Computed values

Calculations on a film with its surfaces parallel to the (100) planes of Au2 Y3 (thickness of about 8 Å, with substitution of the outermost Au by Cu) with PBEsol yield a work function of 3.35 eV. Calculations on the (110) Hf1 O4 Si1 surface in F-43m, No. 216 (film thickness 8.7 Å) with PBEsol yield an electron affinity (EA) of 5.13 eV. Calculations on beta-CdIn2Se4 in I-4, No. 82 with MACE-MPA-0+D3(BJ) (machine-learned potential) yield a mean atomic volume of 28.7 Å³ per atom. With CHGNet 0.3.0 (machine-learned potential), we obtain for ordered In0.6Ga0.4As in I-4m2, No. 119 a mean atomic volume of 27.2 Å³ per atom. With PBE, we obtain for In1 S2 Se2 Ta1 in P21/c, No. 14 a density of states N(E) averaged over approximately E_F ± 0.4 eV of 0.331 states/eV per atom. With r²SCAN+rVV10, we obtain for Cd2 Mg1 O6 Pb3 in Imm2, No. 44 a heat of formation of -1.31 eV per atom. Calculations on Ge1 Pd3 Pt1 Si3 in Pm, No. 6 with r2SCAN (remark: doubtful: it includes the strain energy of another functional's geometry) yield a heat of formation of -0.53 eV per atom. Calculations on a C_N center (site 1 of 3) in Ba1 N8 Si6 in Imm2, No. 44 (C doping level: 6.25%) with HSE06@PBE yield a computed largest E_g near the Fermi energy of 2.619 eV, a computed gap between the highest occupied and lowest unoccupied levels of 1.522 eV, a net μ_spin per cell of 1 Bohr magnetons and a highest spin moment of any atom of 0.179 Bohr magnetons. Calculations on ordered Si0.5Ge0.5 in P-3m1, No. 164 with PBE yield a computed largest E_g near the Fermi energy of 0.251 eV and a computed gap between the highest occupied and lowest unoccupied levels of 0.251 eV. Experimentally, Si0.5Ge0.5 (alloy, amorphous) has an optical gap of 1.43 eV (film, hydrogenated a-Si,Ge:H, about 50 at.% Ge, magnetron sputtered, Tauc plot). Calculations on a neutral Al-on-Ga antisite in Ga2AlAs3 in Imm2 (30-atom cell) with HSE06 yield a computed largest E_g near the Fermi energy of 1.859 eV and a computed gap between the highest occupied and lowest unoccupied levels of 1.859 eV. Calculations on a neutral V_Ti center (next to 8 Si and 4 Ti) in ordered TiSi0.875Ge0.125 in P2/m, No. 10 (32-atom cell, chemical potentials of the pure elements) with PBE yield a ΔE_f of 1.56 eV. Calculations on ordered Mg0.5Zn0.25Cd0.25Cl2 in P-1, No. 2 with PBE0 (remark: doubtful: it includes the strain energy of another functional's geometry) yield an energy of mixing ΔE_mix (reference states: MgCdCl4 and MgZnCl4, both in space group C2/m) of 4.383 meV/atom. With HSE06@PBE, we obtain for the (100) β-Ga2O3 surface (film thickness 6.1 Å) an electron affinity (EA) of 4.73 eV. When it is measured, the electron affinity is 4 eV (single crystal, (100) face, photoemission spectroscopy). With PBEsol+D3(BJ), we obtain for a two-dimensional structure of In1 Se1 in R3m, No. 160 (3 layers thick) an electron affinity (EA) of 4.63 eV. When In1 Se1 (layered, R3m) is measured, the electron affinity is 4.45 eV (few layers). Calculations on a neutral V_Cu center in L11 NiCu (calculated in a cell of 32 atoms) with PBEsol yield a mean outward relaxation of the nearest neighbours around the defect of -0.035 Å and a greatest distance moved by any host atom of 0.047 Å. With optB88-vdW, we obtain for HfZr3CN3 in P3m1 a density of states N(E) averaged over approximately E_F ± 0.4 eV of 0.268 states/eV per atom. Calculations on a neutral V_O center (next to 2 Al, 1 Ga and 1 Zn) in ordered ZnGa0.5Al1.5O4 in R-3m, No. 166 (28-atom cell, chemical potentials of the pure elements) with SevenNet-l3i5+D3(BJ) (machine-learned potential) yield a ΔE_f of 5.92 eV. Calculations on the (111) Fe surface in Im-3m, No. 229 (film thickness 12.7 Å) with PBEsol yield a work function of 3.85 eV. Experiment gives it a work function of 4.81 eV (bcc, single crystal, (111) face, photoemission). With rev-vdW-DF2, we obtain for a neutral N vacancy in BN in Fmm2 (24-atom cell) (remark: doubtful: the moment doesn't fit the electron count, so bands are partly filled on this k-mesh) a net μ_spin per cell of 0.725 Bohr magnetons and a highest spin moment of any atom of 0.069 Bohr magnetons. With PBE, we obtain for the (11-20) hexagonal antiperovskite Ba3NSb surface in P63/mmc, No. 194 (film thickness 7.6 Å) (remark: doubtful) a computed direct gap E_g,dir of 0.381 eV. With r2SCAN, we obtain for a neutral V_Se center (4-fold site) in a sheet of Bi2 O1 Se2 (20-atom cell, chemical potentials of the pure elements) (remark: doubtful: it includes the strain energy of another functional's geometry) a ΔE_f of 1.13 eV. Calculations on Ga substituting for Ti in TiSnS4 in C2/m (25% Ga) with r²SCAN+rVV10 (remark: doubtful) yield a density of states N(E) averaged over approximately E_F ± 0.4 eV of 0.260 states/eV per atom. Calculations on a F_O center in rutile GeO2 (site fraction 1/16) with r2SCAN yield a lattice parameter along the a axis of 4.463 Å, a length of lattice vector c of 2.924 Å, an average of the 3 shortest interatomic distances from the doping site of 2.074 Å and a volumetric strain based on volume per atom of 3.853 %. With r2SCAN, we obtain for the (100) Ge2 Rh2 Y1 surface in I4/mmm, No. 139 (film thickness 8.2 Å) a work function of 4.22 eV.